## tetragonal LaLu5Ru4Ni2 (space group I4/mmm, no. 139)
GGA-PBEsol results
electronic density of states near the Fermi level (within about 0.4 eV): 0.502 states/eV per atom

## orthorhombic CuBi (space group Pmma, no. 51), +2% equibiaxial strain in (001)
r2SCAN+D3(BJ) results
mean atomic volume: 21.9 A^3/atom

## P3Se4 (space group R-3m)
rVV10 results
remark: without LO-TO splitting
highest phonon wavenumber at q = 0 (without LO–TO splitting): 278 1/cm

## In7P2As3Sb2 (space group Cm)
PET-OMat-S (machine-learned potential) results
ΔH_f: -0.18 eV/atom

## tetragonal Y6In3O2 (space group I4/mmm, no. 139)
GGA-PBEsol results
remark: without LO-TO splitting
highest phonon wavenumber at q = 0 (without LO–TO splitting): 327 1/cm

## Al7P2As3Sb2 (space group Cm)
r²SCAN results
mean atomic volume: 23.9 A^3/atom

## monoclinic Pb5Se2I6 (space group C2/m, no. 12)
r2SCAN+rVV10 results
computed lowest direct band-gap energy E_dir: 1.938 eV

## Rh4CuAl3 (space group Pmmm), at 1.5 GPa
r²SCAN results
electronic density of states near the Fermi level (within about 0.2 eV): 0.404 states/eV per atom

## Cd5Zn2Se7 (space group R3m), +0.5% biaxial strain in the (0001) plane
r²SCAN results
mean atomic volume: 27.2 A^3/atom

## hexagonal zinc sulfide (ZnS) (space group P63mc, no. 186), at 10 GPa
r²SCAN results
electron effective mass: 0.21 mₑ
measured: ZnS (phase not stated) at ambient pressure: electron mass 0.27 m_e

## monoclinic Sr4SbNBr2 (space group P21/m, no. 11)
HSEsol results
computed band gap E_g: 0.92 eV

## orthorhombic V2Pd3Pt3 (space group Fmmm, no. 69)
MACE-MPA-0 (machine-learned potential) results
mean atomic volume: 15.0 A^3/atom

## rhombohedral NaLi5S6 (space group R32, no. 155)
GGA-PBEsol results
remark: doubtful: the gap is so narrow that the bands may be crossed or inverted
computed lowest direct band-gap energy E_dir: 0.573 eV

## monoclinic C7H4I2Se (space group P21/m, no. 11)
rVV10 results
computed band gap E_g: 0.59 eV

## tetragonal lanthanum bismuthide (LaBi) (space group P4/mmm, no. 123), at 3 GPa
r²SCAN results
a-axis lattice constant: 4.225 Å
c: 3.455 Å
volumetric mass density: 9.367 g/cc
average distance from each atom to its closest neighbor: 3.451 Å
shortest bond length from Bi to its first coordination sphere: 3.451 Å
maximum first-shell Bi–neighbour separation r_max: 3.455 Å

## In2AsSb (space group Aem2)
HSE results
computed lowest direct band-gap energy E_dir: 0.189 eV
measured: InAs0.50Sb0.50 (alloy, zinc blende, F-43m): band gap 0.11 eV (film, 5 K, magneto-infrared transmission)

## Zn6STe5 (space group P3m1)
GGA-PBEsol results
median optical transition energy: 4.364 eV

## orthorhombic Sc2TiN3 (space group Cmcm, no. 63)
HSE results
computed band gap E_g: 0.00 eV

## tetragonal RuCu4Al2 (space group I4mm, no. 107)
MACE-MPA-0 (machine-learned potential) results
elastic constant C44: 0.99 GPa
Poisson's ratio (Hill): 0.458

## V4Fe5Ge (space group P4/mmm)
OFR2 results
electronic density of states near the Fermi level (within about 0.2 eV): 0.908 states/eV per atom
DOS spin polarization near E_F: 72.19 %
maximum spin magnetic moment on a single atom: 1.279 μB

## cubic helium (He) (space group Fm-3m, no. 225)
HSE06+D3 results
remark: doubtful: two programs disagree under rVV10
volumetric mass density: 0.524 g/cc
average distance from each atom to its closest neighbor: 2.618 Å
a-axis lattice constant: 3.702 Å
mean distance d_avg of the 12 nearest atoms from the He site: 2.618 Å

## ScNi4Li (space group F-43m)
OFR2 results
ΔH_f: -0.34 eV/atom

## orthorhombic H5PCl2 (space group Imm2, no. 44)
vdW-DF2 results
lowest ω_opt(Γ) (< 0 if imaginary): 39.57 1/cm

## rhombohedral CuInSn2O6 (space group R3, no. 146), -2% uniaxial strain parallel to [11-20]
r²SCAN results
mean atomic volume: 12.4 A^3/atom